Computed values

SrCaZn2Cl8 in I-4
functional: r²SCAN
volume: 24.4 Å³/atom

C4H12F4O2S2Sn2 in P-1, external pressure of 1.5 GPa
functional: HSE06+D3(BJ)
calculated smallest direct gap: 5.432 eV

C4H5F3O3 in P-1, at 4.5 GPa
functional: TPSSh
calculated smallest direct gap: 6.195 eV

CrPt2Cd in P4/mmm
functional: HISS
net moment: 0.00 μB/atom

cotunnite-type CdF2, +3% (010) biaxial strain
functional: BLYP
remark: doubtful
hole mass (harmonic mean over directions): 6.475 m_e

VPd6Au2 in C2/m
functional: MACE-MPA-0 (machine-learned potential)
shear modulus (Hill average): 52.78 GPa
Young's modulus (Hill average): 142.0 GPa
Poisson's ratio (Hill average): 0.345
longitudinal speed of sound in a polycrystal: 4.187 km/s
transverse speed of sound in a polycrystal: 2.038 km/s
elastic Debye temperature: 272.1 K

HfZrMo2N4 in P3m1
functional: RPA@r2SCAN
remark: doubtful: it includes the strain energy of another functional's geometry
energy of formation: -0.68 eV/atom

Pb6S2SeTe3 in C2/m
functional: evGW0@r2SCAN
calculated band gap: 1.01 eV

BiSeI in P2_1/m
functional: SevenNet-l3i5+D3(BJ) (machine-learned potential)
remark: without LO-TO splitting
top optical phonon: 168 cm-1
expt.: BiSeI (Pnma): highest zone-centre phonon = 181 cm⁻¹ (film, Raman)

GaAl5As6 in Pmm2, -1.2% (001) biaxial strain
functional: HSE06@PBE
calculated smallest direct gap: 2.130 eV

Sr2AlTaO6 in P4/mmm, started as P4/mmm (form 1)
functional: HSE06
calculated smallest direct gap: 4.482 eV

Ti5NbCu6 in Immm
functional: r²SCAN
volume: 14.3 Å³/atom

Ba3Ge4 in Immm, at 6 GPa
functional: r²SCAN
volume: 27.1 Å³/atom
expt.: Ba3Ge4 (Cmmm) at ambient pressure: volume = 31.12 Å³/atom (diffraction)

NaBaHgBi in F-43m, +1% biaxial strain in the (111) plane
functional: SCAN0
calculated band gap: 1.73 eV

BaCaPt in P4/nmm
functional: r²SCAN
remark: doubtful
density of states within about 0.2 eV of the Fermi level: 0.509 states/eV per atom

Ti2Ni4ZnAl in P-3m1
functional: optB88-vdW
volume: 13.3 Å³/atom